[SCAN] Al2GaN6Sc3 (space group Cm), uniaxial strain ε = -0.8% along [001]: calculated smallest direct gap = 3.168 eV
[vdW-DF-cx] GeS4Sn, two-dimensional crystal: ionization potential = 6.6 eV
[HSE06] Cu2LaNaSb2 (space group P-3m1) (remark: doubtful: it includes the strain energy of another functional's geometry): formation energy = -0.7 eV/atom
[r²SCAN] Pt3O8 (space group R-3), +1% biaxial strain in the (0001) plane: density of states within about 0.4 eV of the Fermi level = 0.616 states/eV per atom, energy relative to the unstrained cell = 1.506 meV/atom, mean in-plane stress, positive in tension = 2.578 GPa
[PET-OMAD-S (machine-learned potential)] HgTa8 (space group I4/mmm): elastic constant C44 = 73.43 GPa, Poisson's ratio (Hill average) = 0.390
[rVV10] C9H9ClO3 (space group P2_1), pressurized to 1.5 GPa: volume = 9 Å³/atom [lab value: C9H9ClO3 (P21) at ambient pressure: volume = 10.29 Å³/atom (122 K, diffraction)]
[PBEsol] AlC2Ta2Zr3 (space group P3m1): calculated band gap = 0.0 eV
[PBEsol+SOC] AsCrOSi (space group Pmmn), ↑↓↑↓ spin order (remark: doubtful): density of states within about 0.4 eV of the Fermi level = 0.302 states/eV per atom